Calculated properties

Calculations on orthorhombic vanadium pentoxide (Pmma) (same cell size and shape as Ta2O5) with WC yield a computed band gap of 0.00 eV. Experiment gives unstrained V2O5 (orthorhombic layered (Pmmn)) an optical gap of 2.38 eV (optical reflectance). With PET-OMat-S (machine-learned potential), we obtain for tetragonal CrRuPd6 (P4/mmm) a volume of 14.8 Å³ per atom. Calculations on orthorhombic Ta2W3Sn (Cmmm) with PBEsol yield a volume of 16.9 Å³ per atom. With r2SCAN, we obtain for MnCoPdAu6 (Cm) a formation energy of -0.10 eV per atom. With PBEsol, we obtain for tetragonal ZrCoGa5 (P4/mmm) (same cell size and shape as LuCoGa5) a density of states within about 0.2 eV of the Fermi level of 0.385 states/eV per atom. Calculations on orthorhombic BeCd2SeTe2 (Imm2) with HSE06 yield a volume of 28.2 Å³ per atom. Calculations on Hg4MgSe4Te (Imm2) with r2SCAN yield a formation energy of -0.43 eV per atom. Calculations on WMo2Se6 (P-6m2) (+1.5% biaxial strain in the (0001) plane) with HSE06+D3 yield a volume of 21.3 Å³ per atom. With r2SCAN, we obtain for Pb3CdSe4 (I4/mmm) (at 2 GPa) a lattice constant a of 6.029 Å, a lattice constant c of 11.89 Å, a density of 8.070 g/cm³, a mean distance to the nearest neighbour of 2.905 Å, a shortest distance from Pb to its first shell of neighbours of 2.972 Å and a longest distance from Pb to its first shell of neighbours of 3.165 Å. Calculations on tetragonal U2Pt2In (P4/mbm) with MACE-MPA-0 (machine-learned potential) (remark: not the ground state) yield a volume of 22.1 Å³ per atom. Calculations on monoclinic Bi2Te3O10 (C2/c) ((001) biaxial strain, ε = -2.25%) with r2SCAN yield a mean electron effective mass of 2.13 electron masses. Calculations on TiCoPtZn (F-43m) with GAM (remark: not the ground state) yield a volume of 14.1 Å³ per atom. With r2SCAN, we obtain for tetragonal CoTi3Cu4 (P4mm) a density of states within about 0.2 eV of the Fermi level of 0.955 states/eV per atom. With r2SCAN, we obtain for CdPbO3 (R-3) (remark: doubtful: the gap is so narrow that the bands may be inverted) a mean electron effective mass of 0.11 electron masses. With PBEsol, we obtain for tetragonal Pd8CuAuIn6 (I4/mmm) a volume of 16.5 Å³ per atom. With r2SCAN, we obtain for Nb4Li3 (P6/mmm) a volume of 16.5 Å³ per atom. With PBEsol, we obtain for WPd3 (Pm-3n) (remark: without LO-TO splitting) a highest zone-center phonon frequency of 363 cm⁻¹. With HSE06, we obtain for ruthenium (-1.5% axial strain in the [11-20] direction) a density of states within about 0.2 eV of the Fermi level of 0.591 states/eV per atom and a mean Fermi velocity of 9.138 10⁵ m/s. With PBEsol, we obtain for rhombohedral Pd4Ni (R-3m) (opposite spins on successive (11-20) layers) a net magnetic moment of 0.00 μB per atom. Calculations on NiTlSe (C2/m) with PET-OMat-S (machine-learned potential) yield a volume of 23.2 Å³ per atom. Calculations on Ni2SiO4 (Fd-3m) (at 5 GPa) with HSE06 yield a net magnetic moment of 0.57 μB per atom. With HSE06, we obtain for tetragonal Ru2AgNiAl4 (P4mm) a formation energy of -0.66 eV per atom. Calculations on B-tantalum pentoxide (-4.5% axial strain in the [100] direction) with r2SCAN yield a computed band gap of 3.87 eV. Experimentally, Ta2O5 (phase not stated) has a band gap of 4.0 eV (n-type). With r2SCAN, we obtain for hexagonal YRu2Li3 (P6/mmm) a density of 5.283 g/cm³, a mean distance to the nearest neighbour of 2.617 Å, a lattice constant a of 4.935 Å, a lattice constant c of 4.647 Å and a mean distance from the Li site to its 8 nearest neighbours of 2.597 Å. Calculations on orthorhombic C10H6N4O4 (Fmmm) with PET-MAD-S 1.6+D3(BJ) (machine-learned potential) yield a volume of 9.7 Å³ per atom. Experiment gives C10H6N4O4 (Fmmm) a volume of 9.86 Å³/atom (293 K, diffraction). Calculations on Li3VS3Te (R3m) with HSE06 yield a mean electron effective mass of 2.07 electron masses. Calculations on rhombohedral SiGe4 (R-3m) (under biaxial strain of +2% in the (11-20) plane, other dimensions fixed) with HSE06 yield a computed smallest direct gap of 0.738 eV. Measurements on Si0.2Ge0.8 (hexagonal (lonsdaleite, 2H) random alloy, P63/mmc) find a band gap of 0.57 eV (nanostructure, 4 K, photoluminescence). Calculations on tetragonal FePdMg2N (P4/mmm) with PBEsol yield a density of 5.754 g/cm³, a mean distance to the nearest neighbour of 2.116 Å, a lattice constant a of 4.304 Å, a lattice constant c of 3.503 Å and a mean distance from the Mg site to its 2 nearest neighbours of 2.152 Å. With HSE06, we obtain for orthorhombic TaRh3Co3Al (Amm2) a formation energy of -0.12 eV per atom. Calculations on orthorhombic Cs2Rh2NiS4 (Cmme) ((001) biaxial strain, ε = -1.6%) with HSE06 yield a computed band gap of 0.66 eV. Calculations on trigonal WMoO6 (P3m1) with PET-OMAD-S (machine-learned potential) yield a volume of 14.0 Å³ per atom. Calculations on tetragonal Ce2CuRuSi2 (P-4m2) ((001) biaxial strain, ε = +1.5%) with TASK yield a net magnetic moment of 0.46 μB per atom.